Calculated properties

DFT-r2SCAN predicts that Sc$_{3}$Zr (#59) has a shear modulus G of 35.2 GPa, a modulus of elasticity of 89.3 GPa, a Poisson ratio of 0.27, a crystal density of 3.87 g/cm3, a bulk modulus under hydrostatic loading of 64.6 GPa and a universal elastic anisotropy (A$_{U}$) of 0.01.
DFT-r2SCAN predicts that Ag$_{2}$Mn$_{3}$O$_{8}$Se$_{2}$Sr$_{4}$ (#139) has a shear modulus G of 53.7 GPa, a modulus of elasticity of 137 GPa, a Poisson ratio of 0.28, a crystal density of 6.04 g/cm3, a bulk modulus under hydrostatic loading of 102 GPa and a universal elastic anisotropy (A$_{U}$) of 0.60.
r2SCAN+rVV10 predicts that Ba2SiS4 (Pnma) has a shear modulus G of 18.8 GPa, a modulus of elasticity of 49.0 GPa, a Poisson ratio of 0.31, a crystal density of 3.94 g/cm3, a bulk modulus under hydrostatic loading of 41.0 GPa and a universal elastic anisotropy (A$_{U}$) of 0.67. In experiments on Ba2SiS4 (Pnma), the density is 3.93 g/cm³ (orthorhombic, X-ray density).
DFT-r2SCAN gives O$_{3}$SbY$_{3}$ (#12) a shear modulus G of 48.8 GPa, a modulus of elasticity of 127 GPa, a Poisson ratio of 0.30, a crystal density of 5.59 g/cm3, a bulk modulus under hydrostatic loading of 106 GPa and a universal elastic anisotropy (A$_{U}$) of 0.11.
DFT-r2SCAN gives BPRu$_{2}$Sr (#107) a shear modulus G of 58.0 GPa, a modulus of elasticity of 145 GPa, a Poisson ratio of 0.25, a crystal density of 6.34 g/cm3, a bulk modulus under hydrostatic loading of 86.2 GPa and a universal elastic anisotropy (A$_{U}$) of 2.0.
DFT-r2SCAN gives MnPd6Al (P4/mmm) a shear modulus G of 51.1 GPa, a modulus of elasticity of 139 GPa, a Poisson ratio of 0.36, a crystal density of 10.2 g/cm3, a bulk modulus under hydrostatic loading of 171 GPa and a universal elastic anisotropy (A$_{U}$) of 2.0.
r2SCAN+rVV10 gives Bi$_{4}$In$_{4}$Sr$_{3}$ (#71) a shear modulus G of 10.3 GPa, a modulus of elasticity of 28.2 GPa, a Poisson ratio of 0.37, a crystal density of 7.11 g/cm3, a bulk modulus under hydrostatic loading of 36.9 GPa and a universal elastic anisotropy (A$_{U}$) of 1.7.
DFT-r2SCAN gives P$_{2}$Si$_{2}$Zr$_{5}$ (#64) a shear modulus G of 53.9 GPa, a modulus of elasticity of 144 GPa, a Poisson ratio of 0.33, a crystal density of 5.78 g/cm3, a bulk modulus under hydrostatic loading of 144 GPa and a universal elastic anisotropy (A$_{U}$) of 8.6.
DFT-r2SCAN predicts that P$_{2}$RhZr$_{6}$ (#189) has a shear modulus G of 65.9 GPa, a modulus of elasticity of 170 GPa, a Poisson ratio of 0.29, a crystal density of 6.86 g/cm3, a bulk modulus under hydrostatic loading of 137 GPa and a universal elastic anisotropy (A$_{U}$) of 0.25.
r2SCAN+rVV10 predicts that zirconium monofluoride (#166) has a shear modulus G of 29.8 GPa, a modulus of elasticity of 77.2 GPa, a Poisson ratio of 0.29, a crystal density of 5.60 g/cm3, a bulk modulus under hydrostatic loading of 49.6 GPa and a universal elastic anisotropy (A$_{U}$) of 3.7.
DFT-r2SCAN gives NiPtTa (#40) a shear modulus G of 80.7 GPa, a modulus of elasticity of 219 GPa, a Poisson ratio of 0.35, a crystal density of 16.5 g/cm3, a bulk modulus under hydrostatic loading of 249 GPa and a universal elastic anisotropy (A$_{U}$) of 1.5.
DFT-r2SCAN gives OPYZn (#166) a shear modulus G of 61.8 GPa, a modulus of elasticity of 156 GPa, a Poisson ratio of 0.26, a crystal density of 5.09 g/cm3, a bulk modulus under hydrostatic loading of 108 GPa and a universal elastic anisotropy (A$_{U}$) of 0.10.
DFT-r2SCAN gives FeN$_{2}$Sr (#2) a shear modulus G of 25.7 GPa, a modulus of elasticity of 69.8 GPa, a Poisson ratio of 0.36, a crystal density of 4.96 g/cm3, a bulk modulus under hydrostatic loading of 72.4 GPa and a universal elastic anisotropy (A$_{U}$) of 5.3.
DFT-r2SCAN gives Cu$_{3}$GaSe$_{4}$ (#121) a shear modulus G of 19.9 GPa, a modulus of elasticity of 54.8 GPa, a Poisson ratio of 0.38, a crystal density of 5.70 g/cm3, a bulk modulus under hydrostatic loading of 73.4 GPa and a universal elastic anisotropy (A$_{U}$) of 1.3.
DFT-r2SCAN gives B$_{6}$CoZr$_{2}$ (#55) a shear modulus G of 200 GPa, a modulus of elasticity of 467 GPa, a Poisson ratio of 0.17, a crystal density of 6.05 g/cm3, a bulk modulus under hydrostatic loading of 232 GPa and a universal elastic anisotropy (A$_{U}$) of 0.17.
DFT-r2SCAN predicts that P$_{6}$Sc$_{5}$Ti (#12) has a shear modulus G of 74.5 GPa, a modulus of elasticity of 182 GPa, a Poisson ratio of 0.22, a crystal density of 3.50 g/cm3, a bulk modulus under hydrostatic loading of 109 GPa and a universal elastic anisotropy (A$_{U}$) of 0.35.
DFT-r2SCAN gives IrPt (#166) a shear modulus G of 121 GPa, a modulus of elasticity of 323 GPa, a Poisson ratio of 0.33, a crystal density of 21.8 g/cm3, a bulk modulus under hydrostatic loading of 315 GPa and a universal elastic anisotropy (A$_{U}$) of 0.36. Measurements on Ir0.5Pt0.5 (fcc solid solution, Fm-3m) find a bulk modulus of 321 GPa (300 K, synchrotron XRD in diamond anvil cell).
DFT-r2SCAN gives Ni$_{3}$Pt$_{3}$Ti$_{2}$ (#47) a shear modulus G of 116 GPa, a modulus of elasticity of 299 GPa, a Poisson ratio of 0.29, a crystal density of 13.4 g/cm3, a bulk modulus under hydrostatic loading of 235 GPa and a universal elastic anisotropy (A$_{U}$) of 0.30.
DFT-r2SCAN gives BaMgAgSn2 (I-4m2) a shear modulus G of 28.0 GPa, a modulus of elasticity of 69.9 GPa, a Poisson ratio of 0.25, a crystal density of 6.01 g/cm3, a bulk modulus under hydrostatic loading of 46.7 GPa and a universal elastic anisotropy (A$_{U}$) of 0.08.
DFT-r2SCAN gives Ir$_{3}$PtRh$_{12}$ (#123) a shear modulus G of 170 GPa, a modulus of elasticity of 429 GPa, a Poisson ratio of 0.26, a crystal density of 15 g/cm3, a bulk modulus under hydrostatic loading of 300 GPa and a universal elastic anisotropy (A$_{U}$) of 0.23.
r2SCAN+rVV10 predicts that MgCdSeS (P3m1) has a shear modulus G of 16.2 GPa, a modulus of elasticity of 44.4 GPa, a Poisson ratio of 0.37, a crystal density of 4.04 g/cm3, a bulk modulus under hydrostatic loading of 56.7 GPa and a universal elastic anisotropy (A$_{U}$) of 0.16.
DFT-r2SCAN gives AuBaFS (#67) a shear modulus G of 19.9 GPa, a modulus of elasticity of 52.9 GPa, a Poisson ratio of 0.33, a crystal density of 7.18 g/cm3, a bulk modulus under hydrostatic loading of 52.4 GPa and a universal elastic anisotropy (A$_{U}$) of 1.2.
DFT-r2SCAN predicts that Cu$_{2}$HgS$_{3}$SiTe (#8) has a shear modulus G of 26.7 GPa, a modulus of elasticity of 71.0 GPa, a Poisson ratio of 0.33, a crystal density of 5.66 g/cm3, a bulk modulus under hydrostatic loading of 68.6 GPa and a universal elastic anisotropy (A$_{U}$) of 0.97.
DFT-r2SCAN predicts that Al$_{2}$La$_{2}$Pd$_{3}$ (#63) has a shear modulus G of 18.9 GPa, a modulus of elasticity of 52.9 GPa, a Poisson ratio of 0.40, a crystal density of 7.22 g/cm3, a bulk modulus under hydrostatic loading of 87.8 GPa and a universal elastic anisotropy (A$_{U}$) of 6.8.
DFT-r2SCAN gives Zr2CuAuGa2 (P3m1) a shear modulus G of 75.0 GPa, a modulus of elasticity of 190 GPa, a Poisson ratio of 0.26, a crystal density of 9.17 g/cm3, a bulk modulus under hydrostatic loading of 132 GPa and a universal elastic anisotropy (A$_{U}$) of 0.20.
DFT-r2SCAN predicts that AlCu$_{6}$Sr (#71) has a shear modulus G of 27.6 GPa, a modulus of elasticity of 73.3 GPa, a Poisson ratio of 0.33, a crystal density of 6.31 g/cm3, a bulk modulus under hydrostatic loading of 55.8 GPa and a universal elastic anisotropy (A$_{U}$) of 3.7.
r2SCAN+rVV10 gives Sr3Cu2Sb4 (C2/m) a shear modulus G of 20.1 GPa, a modulus of elasticity of 52.4 GPa, a Poisson ratio of 0.30, a crystal density of 5.70 g/cm3, a bulk modulus under hydrostatic loading of 40.5 GPa and a universal elastic anisotropy (A$_{U}$) of 1.4.
DFT-r2SCAN gives AuBa$_{2}$Pt$_{3}$Si$_{4}$ (#115) a shear modulus G of 41.8 GPa, a modulus of elasticity of 110 GPa, a Poisson ratio of 0.31, a crystal density of 9.71 g/cm3, a bulk modulus under hydrostatic loading of 95.6 GPa and a universal elastic anisotropy (A$_{U}$) of 0.85.
DFT-r2SCAN gives Al$_{2}$Cu$_{5}$Mg (#123) a shear modulus G of 55.3 GPa, a modulus of elasticity of 144 GPa, a Poisson ratio of 0.30, a crystal density of 6.35 g/cm3, a bulk modulus under hydrostatic loading of 123 GPa and a universal elastic anisotropy (A$_{U}$) of 4.0.
DFT-r2SCAN predicts that AgLa$_{6}$Pd (#139) has a shear modulus G of 15.7 GPa, a modulus of elasticity of 41.0 GPa, a Poisson ratio of 0.31, a crystal density of 6.79 g/cm3, a bulk modulus under hydrostatic loading of 35.0 GPa and a universal elastic anisotropy (A$_{U}$) of 0.53.
DFT-r2SCAN gives Cu$_{2}$Ni$_{2}$Zn (#12) a shear modulus G of 63.4 GPa, a modulus of elasticity of 170 GPa, a Poisson ratio of 0.34, a crystal density of 9.14 g/cm3, a bulk modulus under hydrostatic loading of 178 GPa and a universal elastic anisotropy (A$_{U}$) of 1.8.
r2SCAN+rVV10 predicts that Na2MnGe2Se6 (I4/mcm) has a shear modulus G of 11.4 GPa, a modulus of elasticity of 29.1 GPa, a Poisson ratio of 0.27, a crystal density of 4.20 g/cm3, a bulk modulus under hydrostatic loading of 20.6 GPa and a universal elastic anisotropy (A$_{U}$) of 1.9. In experiments on Na2MnGe2Se6 (tetragonal), the density is 4.15 g/cm³ (153 K, X-ray density, X-ray diffraction).